Computed values

| Compound | Symmetry | Case | Functional | Remark | Bulk modulus [GPa] | measured |
|---|---|---|---|---|---|---|
| SnZrSSe3 | P21/m | - | PET-OMAD-S+D3(BJ) (machine-learned potential) | - | 43 | - |
| orthorhombic Mg5 Mn1 Pt6 | Immm | - | DFT-r2SCAN | not the ground state | 143 | - |
| monoclinic Br4 K2 Pb1 | C2/m | - | PET-MAD-S 1.6 (machine-learned potential) | - | 15 | - |
| trigonal Cd4 Hg1 S6 Zn1 | P3m1 | constrained to the Cd4HgZnSe6 lattice | Stillinger-Weber (force field) | - | 47 | - |
| orthorhombic Fe3 Rh1 | Pmmn | - | DFT-PBEsol | doubtful | 182 | - |
| tetragonal Fe1 Lu1 Si1 | P4/nmm | - | MACE-MPA-0 (machine-learned potential) | - | 135 | - |
| monoclinic ordered In0.5Al0.5Se | Cm | - | DFT-PBEsol | - | 24 | - |
| Ca2Zr2N5 | P4/mmm | on the lattice of Ba2Zr2N5 | DFT-PBEsol | - | 65 | - |
| tetragonal La1 Ni1 O2 | P4/mmm | - | HISS | doubtful | 161 | - |
| trigonal Al1 Hf1 N3 Nb1 | P3m1 | - | PET-OMat-S (machine-learned potential) | - | 249 | - |
| orthorhombic Sn1 Ti2 V1 | Cmcm | - | MACE-MPA-0 (machine-learned potential) | - | 114 | - |
| rhombohedral Cl1 In1 S1 | R3m | - | r²SCAN+D3(BJ) | - | 26 | - |
| V3Nb7 | C2/m | - | DFT-PBEsol | - | 182 | - |
| orthorhombic In2 Rh1 | Pnma | - | DFT-PBEsol | doubtful: it relaxed to a cell whose proportions differ from the given one's by over 8% | 97 | - |
| trigonal I3 Ru1 | P-31m | - | r²SCAN+rVV10 | - | 17 | - |
| cubic F3 Ni1 Tl1 | Pm-3m | constrained to the TlPdF3 lattice | MACE-MPA-0 (machine-learned potential) | - | 32 | - |
| tetragonal La1 O4 V1 | I41/a | - | DFT-PBEsol | - | 136 | La1 O4 V1 (P21/c): bulk modulus 106 GPa (equation of state) |
| tetragonal Al1 Au1 Cu2 | P4/mmm | constrained to the PdCu2Al lattice | DFT-PBEsol | - | 204 | - |
| tetragonal Al2 Co1 Fe1 Mn2 Rh2 | P-4m2 | - | DFT-PBEsol | - | 206 | - |
| tetragonal Ag2 Ni1 W3 | P4/mmm | constrained to the W3Ir2Ni lattice | DFT-PBEsol | - | 299 | - |
| Sc2AgGa2 | P4/mbm | - | DFT-r2SCAN | - | 90 | - |
| hexagonal Ba1 Ge2 | P6/mmm | - | DFT (LDA) | - | 47 | - |
| Hf2TaTiCr8 | P-4m2 | - | DFT-PBEsol | - | 221 | - |
| tetragonal B1 Ga1 In2 N4 | I-42m | - | DFT-PBEsol | - | 186 | - |
| RuPt6Ni | P4/mmm | - | SevenNet-0 (machine-learned potential) | - | 240 | - |
| MgScS2 | R-3m | - | DFT-PBEsol | - | 91 | - |
| Ba4Zn2Al | R-3m | - | DFT-HSE06 | - | 15 | - |
| LaLuSi2 | Amm2 | - | PET-OMat-S (machine-learned potential) | - | 79 | - |
| tetragonal Bi1 Cu1 In2 Se2 | I-4m2 | - | MACE-MPA-0 (machine-learned potential) | - | 45 | - |
| hexagonal Ag3 Nb2 Ru1 | P63/mmc | - | PET-OMat-S (machine-learned potential) | - | 144 | - |
| tetragonal Cd3 Mg2 S4 Se1 | I-4m2 | constrained to the Mg2Zn3S4Se lattice | PET-OMat-S (machine-learned potential) | - | 97 | - |
| Ag2HgSnS2Te2 | Aem2 | - | PET-OMat-S (machine-learned potential) | - | 39 | - |